| Formula | Space group | System | Theory | Remark | Result | experimental value |
|---|---|---|---|---|---|---|
| Ag3GeF7 | Cm | - | r²SCAN | without LO-TO splitting | highest optical phonon frequency at Γ 615 cm^-1 | - |
| K2Pb(OH)6 | R-3 | at 300 K | r²SCAN | - | cutoff frequency for 50% of the phonon heat transport 44 cm^-1; cutoff frequency for 90% of the phonon heat transport 173 cm^-1 | - |
| ZnBeSi2P4 | #82 | valence-band holes | r²SCAN+SOC | - | Seebeck coefficient S at T = 600 K and doping concentration 1e+18 cm⁻³ 657 μV K⁻¹; Seebeck coefficient S at T = 600 K and doping concentration 1e+19 cm⁻³ 459 μV K⁻¹; Seebeck coefficient S at T = 600 K and doping concentration 1e+20 cm⁻³ 266 μV K⁻¹; Seebeck coefficient S at T = 600 K and doping concentration 1e+21 cm⁻³ 102 μV K⁻¹ | - |
| LaAsTe | #62 | - | r²SCAN+rVV10 | - | volume 28.5 Å^3/atom | volume 28.05 Å³/atom (153 K, diffraction) |
| orthorhombic TiLa2O5 | - | - | r²SCAN | - | RMS atomic displacement (O, a axis, 298 K) 0.092 Å; rms displacement of O along the b axis at 298 K 0.081 Å; u_rms,∥c(O, 298 K) 0.103 Å | - |
| CdS | R3m | at 300 K | r²SCAN+rVV10 | - | wavenumber below which modes carry 50% of the heat in a polycrystal with 100 nm grains 50 cm^-1; wavenumber below which modes carry 90% of the heat in a polycrystal with 100 nm grains 112 cm^-1 | - |
| BiLa2 | #139 | - | r²SCAN+rVV10 | without LO-TO splitting | highest optical phonon frequency at Γ 115 cm^-1 | - |
| parakeldyshite (ZrNa2Si2O7) | - | - | r²SCAN | - | average second-order on-site IFC of Na atoms 43 N/m; average second-order on-site IFC of Zr atoms 390 N/m; average second-order on-site IFC of Si atoms 743 N/m; average second-order on-site IFC of O atoms 303 N/m | - |
| Pd5AgP | P4/mmm | - | r²SCAN | - | energy below which phonons contribute half of the electrical resistivity at 77 K 12 meV | - |
| rhombohedral tetraboron carbide | #166 | - | r²SCAN | - | temperature coefficient of the valence band edge at 300 K (fixed lattice) 0.10 meV/K; VBM ZPR (fixed lattice) 162 meV; VB edge energy shift ΔE_v at 300 K excluding lattice expansion 173 meV | - |
| UTm6O12 | #148 | - | r²SCAN | - | ω_max 742 cm^-1; mean vibrational frequency 319 cm^-1; Debye temperature Θ_D based on the mean phonon frequency ⟨ω⟩ 611 K; width of the largest phonon bandgap 58 cm^-1; vibrational energy at 0 K 59.3 meV/atom; c_v at 298 K 0.263 kJ/(kg K) | - |
| K2CuVSe4 | Fddd | - | r²SCAN and r²SCAN+rVV10 | - | ε_∞ 5.73; vibrational part of the static dielectric constant 2.84; RI 2.39; double refraction 0.469; sub-bandgap reflectance 0.169; electronic polarizability α_e 31.2 Å³ per formula unit | - |
| PdCaF4 | #140 | - | r²SCAN | - | F_vib(50 K) 49 meV/atom; F_vib(100 K) 47 meV/atom; F_vib(200 K) 36 meV/atom; F_vib(298 K) 15 meV/atom; F_vib(600 K) -88 meV/atom; F_vib(1000 K) -282 meV/atom | - |
| SrC2-II | C2/c | - | r²SCAN | - | square root of the per-axis mean-square displacement (MSD) of Sr at 0 K 0.045 Å; square root of the per-axis mean-square displacement (MSD) of C at 0 K 0.077 Å | - |
| KSrAsO4·8H2O | I41md | - | r²SCAN | - | average K vibrational frequency ω_av 133 cm^-1; average Sr vibrational frequency ω_av 128 cm^-1; average H vibrational frequency ω_av 1700 cm^-1; average As vibrational frequency ω_av 319 cm^-1; average O vibrational frequency ω_av 388 cm^-1 | - |
| HfNF | #14 | - | r²SCAN | - | RMS atomic displacement (Hf, a axis, 298 K) 0.059 Å; rms displacement of Hf along the b axis at 298 K 0.058 Å; u_rms,∥c(Hf, 298 K) 0.061 Å; RMS atomic displacement (N, a axis, 298 K) 0.080 Å; rms displacement of N along the b axis at 298 K 0.062 Å; u_rms,∥c(N, 298 K) 0.065 Å | - |